ordered Hg0.2Zn0.8Se0.8Te0.2 in Imm2, orthorhombic, (001) biaxial strain, ε = +2.4% | r²SCAN | computed band-gap energy 0.8 eV
Mg3Zn5O8 in Cm, -0.5% uniaxial strain along [100] | GGA-PBEsol | electron effective mass m* 0.22 m₀
HfSe2 (hafnium(IV) selenide) in Pca21, orthorhombic | PET-MAD-S 1.6 (machine-learned potential) (remark: doubtful: it includes the strain energy of another functional's geometry) | E − E(P21/c) 32.77 meV per atom
Heusler MnRu2Si in Fm-3m, cubic | GGA-PBE (remark: not the ground state) | net magnetic moment μ 0.8 μB per atom
ordered ZnSe0.5S0.5 in P63mc, hexagonal | MS2 | ΔH_f -0.7 eV atom⁻¹
spinel iron thioindate | GGA-PBEsol | bulk modulus K 80 GPa
ordered PbS0.5Se0.5 in R-3m, rhombohedral | GGA-PBE | ΔH_f -0.6 eV atom⁻¹
LiPSe2 in C2/m, monoclinic | WC | lowest zone-center optical phonon frequency (negative if imaginary) 73.28 cm^-1
polar orthorhombic hafnium dioxide in Pca21, orthorhombic, (010) biaxial strain, ε = +2.4% | GLLB-SC | computed band-gap energy 7.4 eV; vs measured: unstrained HfO2 (phase not stated): band gap = 5.78 eV
MnS in R-3m | WC | volume per atom 16 Å³ per atom; vs measured: MnS (F-43m): volume = 21.95 Å³/atom (diffraction)
Mg3Zn3W2N8 in Pm, +1.5% biaxial strain in the (001) plane | HSE06@PBE | computed band-gap energy 4.2 eV
BaTiO3 (barium titanium oxide) in Pm-3m, cubic, lattice fixed to that of SrTiO3 | TPSS | computed band-gap energy 1.9 eV; vs measured: unstrained BaTiO3 (Pm-3m): band gap = 3.41 eV (thermal gap from high-temperature equilibrium conductivity (above 600 C), conductivity minimum vs PO2)
TeSe3 in P4/mmm, tetragonal, -0.8% [001] uniaxial strain | r2SCAN+D3(BJ) | computed band-gap energy 0.0 eV
Fe2PtPd in P4/mmm, tetragonal, (100) biaxial strain, ε = -3% | EAM (force field) | E_strained − E_unstrained 14.01 meV per atom | average in-plane stress (tensile positive) -6.041 GPa
SmB5P in P4mm, tetragonal, +2.4% [001] uniaxial strain | SevenNet-0 (machine-learned potential) | volume per atom 12 Å³ per atom
ordered Sn0.25Si0.75C in P-43m, cubic, -1% [111] uniaxial strain | GFN1-xTB (tight binding) | lowest zone-center optical phonon frequency (negative if imaginary) 189.2 cm^-1